Calculations on rhombohedral BeSSe4Zn4 (R3m) with PET-OMat-S (machine-learned potential) yield a formation energy of -0.72 eV atom⁻¹.

With HSE06+D3(BJ), we obtain for monoclinic N (C2/c) (at 2 GPa) a lowest ω_opt(Γ) (< 0 if imaginary) of 77.09 cm-1.

Calculations on Co2NiSi3P6 (C2) (+2.4% biaxial strain in the (010) plane, other dimensions held) with SevenNet-0 (machine-learned potential) (remark: doubtful: it relaxed to a cell whose proportions differ from the given one's by over 8%; without LO-TO splitting) yield a top zone-centre optical mode of 425 cm-1.

Calculations on rhombohedral MgO6S2 (R3) with r2SCAN+D3(BJ) (remark: doubtful) yield a harmonic mean of the directional hole effective masses of 2.861 m_e.

Calculations on Ba2SrCaCu (P4/mmm) with DFT (PBEsol) yield a compression modulus of 16 GPa.

With WC, we obtain for tetragonal AuBaGa2Si (I4mm) an electronic density of states near the Fermi level (within about 0.2 eV) of 0.432 states/eV per atom.

With DFT (PBEsol), we obtain for tetragonal MgO2Zn (P4/mmm) (1 + 1 superlattice) a mean atomic volume of 9.6 Å^3/atom.

With DFT (PBEsol), we obtain for RuNiAgAl2 (I4mm) (+0.75% biaxial strain in the (001) plane) a phonon-limited basal-plane resistivity at room temperature of 9.818 μΩ-cm, an e-ph resistivity at room temperature (I ∥ c) of 12.51 μΩ-cm, a λ_e-ph of 0.212 and a conduction-electron mean free path at room temperature of 11.92 nm.

Calculations on tetragonal GeSe4Sn (I-4) with rev-vdW-DF2 (remark: doubtful: it relaxed to a cell whose proportions differ from the given one's by over 8%) yield a computed E_g (direct) of 0.976 eV.

With HSE06 hybrid DFT, we obtain for cubic MgPdZnZr (F-43m) a computed energy band gap of 0.00 eV.

Calculations on tetragonal AlGaN3Sc (I4mm) (+3% biaxial strain in the (110) plane) with r2SCAN meta-GGA yield a mean atomic volume of 10.2 Å^3/atom.

Calculations on hexagonal CaOSZn (P63mc) with DFT-LDA yield a computed energy band gap of 2.60 eV. As measured, CaOSZn (P63mc) has a band gap of 3.7 eV (experimental value quoted from Sambrook et al. 2007).

Calculations on tetragonal Au2Ge2Y (I4/mmm) (at 6 GPa) with DFT (PBEsol) (remark: without LO-TO splitting) yield a top zone-centre optical mode of 318 cm-1.

With DFT (PBEsol), we obtain for rhombohedral CaP2Ta (R-3m) a mean atomic volume of 18.6 Å^3/atom.

Calculations on rhombohedral Ge4Sn (R3m) (at 6 GPa) with BLYP yield a mean atomic volume of 25.5 Å^3/atom.

With DFT (PBEsol), we obtain for rhombohedral PtTa4 (R-3m) (remark: without LO-TO splitting) a top zone-centre optical mode of 187 cm-1.

With r2SCAN+rVV10, we obtain for trigonal GeS2Se2Si (P-3m1) a mean atomic volume of 20.7 Å^3/atom.

Calculations on trigonal Fe7Pd2 (P-31m) with TM yield an electronic density of states near the Fermi level (within about 0.2 eV) of 0.720 states/eV per atom, a spin polarisation in the vicinity of the Fermi level of -62.22 % and a maximum local spin moment of 2.756 Bohr magnetons.

With PBE0@PBE, we obtain for hexagonal AsLiSr (P-6m2) a computed E_g (direct) of 2.227 eV.

Calculations on rhombohedral Nb4Ti (R-3m) with MACE-MPA-0 (machine-learned potential) yield a formation energy of 0.01 eV atom⁻¹.

With r2SCAN meta-GGA, we obtain for tetragonal AgAl7La2 (P-4m2) a mean atomic volume of 21.1 Å^3/atom.

Calculations on Ga4PAs3 (P3m1) with DFT (PBEsol) (remark: doubtful) yield a κ_ph ∥ c at room temperature of 24.04 W/(m K).

Calculations on monoclinic MoN3Ti2Zr6 (C2/m) (-1% uniaxial strain along [010]) with HSE06 hybrid DFT yield a mean atomic volume of 16.6 Å^3/atom.

With r2SCAN meta-GGA, we obtain for tetragonal GaGeInTe3 (I4mm) (+1% biaxial strain in the (100) plane) a mean atomic volume of 28.5 Å^3/atom.

Calculations on BeZn4Se2Te3 (Cm) (at 1 GPa) with HSE06 hybrid DFT yield a mean atomic volume of 24.7 Å^3/atom.

With DFT (PBEsol), we obtain for monoclinic AlAs4Ga3In2P2 (Cm) a Hill shear modulus of 37.15 GPa, an E_VRH of 94.22 GPa, a largest normal-mode wavenumber at the simulation cell's Brillouin-zone center of 375.2 cm-1, a formation energy referenced to the P3m1 phases of InAl2As2P and InGa2As2P of -2.556 meV per atom, a ν_H of 0.268 and an empirically estimated Vickers hardness of 5.610 GPa.

With SCAN0, we obtain for In5PAs2Sb2 (Imm2) (+2.4% shear strain between [100] and [001]) (remark: doubtful: the step to a band edge, which was taken from another method's bands, may not hold here) a computed E_g (direct) of 0.846 eV.

Calculations on trigonal AlAs4In3 (P3m1) (+1.5% biaxial strain in the (0001) plane) with r2SCAN meta-GGA yield a lowest ω_opt(Γ) (< 0 if imaginary) of 38.74 cm-1.

With DD-RSH-CAM, we obtain for RbSnP (R3m) a computed energy band gap of 1.25 eV.

Calculations on tetragonal AgNb2Ta3 (P4/mmm) with r2SCAN meta-GGA yield a ρ(300 K) of 34.7 μΩ-cm.

Calculations on monoclinic Ca3Mg3N4 (C2) with r2SCAN meta-GGA (remark: doubtful) yield a harmonic mean of the directional hole effective masses of 0.859 m_e.

With GFN1-xTB (tight binding), we obtain for trigonal Al2As6BGa3 (P3m1) (+0.8% biaxial strain in the (0001) plane) a strain energy E_s of 1.197 meV per atom and an average in-plane stress (tensile positive) of 1.099 GPa.